Simulation summary

| Formula | Symmetry | System | Functional | Remark | Result | measured |
|---|---|---|---|---|---|---|
| SbBrCl$_3$ | P1, No. 1 | neutral Cl antisite on the Br site (Cl$_{Br}$) (site 1 of 2), 30-atom cell | HSE06+D3(BJ) | - | calculated occupied-unoccupied gap 2.368 eV | - |
| Zn$_2$Pt$_9$Hf | P4/mmm, No. 123 | Ni substitutional on Pt (Ni$_{Pt}$) (site 3 of 4), 1 in 18 | HSEsol | - | D(E) averaged from about 0.4 eV below to about 0.4 eV above E$_F$ 0.542 states/eV per atom | - |
| ScPdAg | Cmcm | neutral Ag-on-Pd antisite, 36-atom cell, from the pure elements | HSE06 | doubtful: it includes the strain energy of another functional's geometry | E$_f$ 1.56 eV | - |
| Ge4Si3 | I-4m2 | - | HSE06 | - | calculated max. energy gap near E$_F$ 0.936 eV; calculated occupied-unoccupied gap 0.936 eV | - |
| Zn$_5$Cu$_2$Rh | C2/m, No. 12 | - | HSE12 | - | D(E) averaged from about 0.4 eV below to about 0.4 eV above E$_F$ 0.215 states/eV per atom | - |
| FeZrScSi$_2$ | C2/m, No. 12 | - | PBEsol | - | D(E) averaged from about 0.4 eV below to about 0.4 eV above E$_F$ 0.677 states/eV per atom | - |
| Cu$_2$Na$_2$RbCsP$_2$ | Pm, No. 6 | - | MACE-MPA-0 (machine-learned potential) | - | incompressibility 20 GPa | - |
| RuLaGe$_3$(100) surface | I4mm, No. 107 | 8.8 Å film | r²SCAN+SOC | - | workfunction 4.06 eV | - |
| AgCo$_3$Nb$_2$ | Ama2, No. 40 | - | r²SCAN | - | volume per atom 13.8 A^3/atom | - |
| Fe$_2$MnF$_8$ | I$\bar{4}$2m, No. 121 | - | CHGNet 0.3.0 (machine-learned potential) | not the ground state; without LO-TO splitting | highest phonon wavenumber at q = 0 (without LO–TO splitting) 538 1/cm | - |
| Ni$_2$ZrLaGe$_2$ | P$\bar{3}$m1, No. 164 | - | rev-vdW-DF2 | - | D(E) averaged from about 0.2 eV below to about 0.2 eV above E$_F$ 0.606 states/eV per atom | - |
| SnCoNa$_2$O$_4$ | P2/m, No. 10 | Cl substitutional on O (Cl$_{O}$) (3-fold site), 1 in 16 | SCAN+rVV10 | - | net magnetic moment of the simulation cell (spin only) 11.06 μB; highest spin moment of any atom 2.630 μB | - |
| Al$_2$CuPt$_2$Ti | P2/m, No. 10 | neutral Ti antisite on the Pt site (Ti$_{Pt}$) (13-fold site), 36-atom cell | r²SCAN | - | mean outward NN displacement Δr around the defect 0.014 Å; largest displacement of a host atom 0.400 Å | - |
| MoSi2-type Ti2Pd | I4/mmm | Al substituting for Ti, 1 in 18 | r²SCAN | - | ΔE$_{sub}$ -0.44 eV | - |
| Al$_4$InBAs$_6$ | P3m1, No. 156 | Ge substitutional on As (Ge$_{As}$) (site 4 of 6), 1 in 24 | SOGGA | doubtful: the moment doesn't fit the electron count, so bands are partly filled on this k-mesh | net magnetic moment of the simulation cell (spin only) 0.744 μB; highest spin moment of any atom 0.049 μB | - |
| LuH2O2Cl | P21/m | - | PET-MAD-S 1.6 (machine-learned potential) | - | volume per atom 11.4 A^3/atom | volume 11.46 Å³/atom (140 K, diffraction) |